Calculated properties

With DFT-PBEsol, we obtain for SnGeSi2O8 (Imm2, #44) ((001) biaxial strain, ε = -1%) an electron band mass of 0.31 mₑ.
In experiments on LaScO3 (Pnma) at ambient pressure, the band gap is 6.0 eV (onset of optical conductivity). Calculations on lanthanum scandium oxide (LaScO3) (P3m1, #156) (P = 4 GPa) with hybrid DFT (HSE06) yield a computed energy gap of 5.1 eV.
With PET-OMat-S (machine-learned potential), we obtain for Cr4CN3 (Pm-3m, #221) (P = 7.5 GPa) a K_0 of 250 GPa.
Calculations on intermetallic Fe5Co4Ni (P4/mmm, #123) with MACE-MPA-0 (machine-learned potential) yield a K_0 of 198 GPa.
When unstrained BP (F-43m) is measured, the volume is 11.68 Å³/atom (diffraction). Calculations on zinc-blende BP (F-43m) (-1.5% biaxial strain in the (001) plane) with MACE-MPA-0 (machine-learned potential) yield a mean atomic volume of 11 Å^3/atom.
With PBE0@PBE, we obtain for a two-dimensional crystal of Ga3TeSeS (biaxially strained in plane by +0.75%) an EA of 3.4 eV.
In the lab, Mg2CeCu9 (P63/mmc) shows a = 5.05, c = 16.29 Å (hexagonal, ordered CeNi3-derived, 300 K, powder x-ray diffraction). Calculations on Mg2CeCu9 (P63/mmc) with DFT (LDA) yield an a-axis length of 4.902 Å, a lattice parameter c of 15.73 Å, a ρ of 7.716 g cm⁻³, a ⟨d_NN⟩ of 2.512 Å, a minimum first-shell coordination distance d_min of Ce of 2.830 Å and a longest Ce bond length in the first coordination shell of 3.439 Å.
With DFT (LDA), we obtain for TaWReAsP2 (Cm, #8) a ρ of 12.92 g cm⁻³, a ⟨d_NN⟩ of 2.450 Å, an a-axis length of 6.482 Å, a lattice parameter b of 6.497 Å, a lattice parameter c of 8.552 Å and a lattice angle β of the conventional cell of 100.9 deg.
With GFN1-xTB (tight binding), we obtain for ordered Ga0.8Al0.2P (R3m, #160) an elastic stiffness c44 of 34.83 GPa, a ν_VRH of 0.260, a theoretical Vickers hardness (H_v, empirical model) of 5.915 GPa, an isotropic aggregate V_P of 5.931 km/s, a v_t (polycrystal) of 3.376 km/s and a θ_D from the mean sound velocity of 397.2 K.
With DFT (r2SCAN), we obtain for Ca2FeNi3O8 (Pc) a total magnetic moment per atom of 0.6 μB/atom.
With PET-OMat-S (machine-learned potential), we obtain for Be2YN2Cl (P-6m2, #187) ((0001) biaxial strain, ε = -1.6%) an elastic strain energy of 6.508 meV per atom and an average in-plane normal stress (+ tensile, − compressive) of -5.675 GPa.
Calculations on P-AuBr with PBE0 yield a computed lowest direct bandgap of 2.993 eV.
Measurements on Cu3Sn (ε) find a formation enthalpy of -33 kJ/mol (298 K). Calculations on γ-Cu3Sn with LAK (remark: doubtful: it includes the strain energy of another functional's geometry) yield a formation energy of 0.1 eV/atom.
With DFT-PBEsol, we obtain for NdPd2Si2 (I4/mmm) (+1.6% biaxial strain in the (001) plane) (remark: doubtful: the run may have ended in a false, metastable or unconverged electronic or spin state) a total magnetic moment per atom of 0.7 μB/atom.
Calculations on Hf4ZrC4O (R3m, #160) (+0.8% uniaxial strain parallel to [1-100]) with MACE-MPA-0 (machine-learned potential) yield an elastic strain energy of 1.045 meV per atom and a uniaxial tensile stress (negative in compression) of 3.322 GPa.
With DFT (LDA), we obtain for marcasite-type FeSe2 (+3% uniaxial strain parallel to [001]) (remark: doubtful) an elastic strain energy of 9.906 meV per atom and a uniaxial tensile stress (negative in compression) of 6.719 GPa.
With DFT-PBEsol, we obtain for ordered Hf0.75Zr0.25O2 (Amm2, #38) (+3% uniaxial strain parallel to [001]) a mean atomic volume of 11 Å^3/atom.
Calculations on Fe2TaNbO8 (Imm2) with PBE+U (remark: not the ground state) yield a largest local magnetic moment (spin contribution) of 3.962 μB.
Calculations on 3R-LiTiS2 (R-3m, #166) with DFT-PBEsol yield a formation energy of -1.5 eV/atom.
With DFT (r2SCAN), we obtain for TiSiO4 (P21/c) a computed lowest direct bandgap of 1.911 eV.
With DFT (r2SCAN), we obtain for potassium rubidium bismuth bromide (K2RbBiBr6) (Fm-3m, #225) a ρ of 3.210 g cm⁻³, a ⟨d_NN⟩ of 3.164 Å, an a-axis length of 12.08 Å and a ⟨d_NN⟩ (Br site, 2-fold coordination) of 3.020 Å.
Calculations on Mo2W2Se5Te3 (P3m1, #156) with MACE-MPA-0 (machine-learned potential) (remark: doubtful: it includes the strain energy of another functional's geometry) yield a formation energy of -0.4 eV/atom.
With DFT-PBEsol, we obtain for lead hafnium titanium oxide (Pb2HfTiO6) (Pmm2, #25) ((100) biaxial strain, ε = +0.5%) an elastic strain energy of 0.356 meV per atom and an average in-plane normal stress (+ tensile, − compressive) of 1.126 GPa.
Calculations on vanadium oxide (V2O) (C222, #21) with PBE+U yield an electronic DOS in a window of about ±0.2 eV centered on the Fermi energy of 0.757 states/eV per atom and an average band velocity magnitude at E_F of 1.891 10⁵ m/s.
With DFT-PBEsol, we obtain for iron nickel boride (FeNi3B4) (Pm, #6) a mean atomic volume of 8 Å^3/atom.
With PBE+D3, we obtain for Ge7C (Cm, #8) a formation energy of 0.3 eV/atom.
With DFT-PBE, we obtain for GeSc2STe3 (Imm2) a ρ of 4.929 g cm⁻³, a ⟨d_NN⟩ of 2.752 Å, an a-axis length of 5.738 Å, a lattice parameter b of 5.788 Å, a lattice parameter c of 11.71 Å and an average distance from the Sc site to its first coordination shell of 2.829 Å.
Calculations on Sn2SbTaO6 (Amm2) with LDA+U yield an electron band mass of 0.42 mₑ.
With DFT-PBE, we obtain for PbHg4S5 (Imm2) (+2% biaxial strain in the (100) plane) a mean atomic volume of 29 Å^3/atom.
Calculations on intermetallic Co3Cu4Al (P3m1, #156) with revPBE yield an electronic DOS in a window of about ±0.2 eV centered on the Fermi energy of 0.590 states/eV per atom, a near-E_F spin polarization of -44.06 % and a largest local magnetic moment (spin contribution) of 1.617 μB.
Experiment gives Ta2O5 (phase not stated) a formation enthalpy of -2090 kJ/mol, or -3.094 eV/atom (298 K). Calculations on tantalum oxide (Ta2O5) (I4/mmm, #139) with SevenNet-l3i5 (machine-learned potential) yield a formation energy of -2.7 eV/atom.
With DFT-PBE, we obtain for GeHf2O6 (C2, #5) ((100) biaxial strain, ε = +1.2%) an electron band mass of 0.64 mₑ.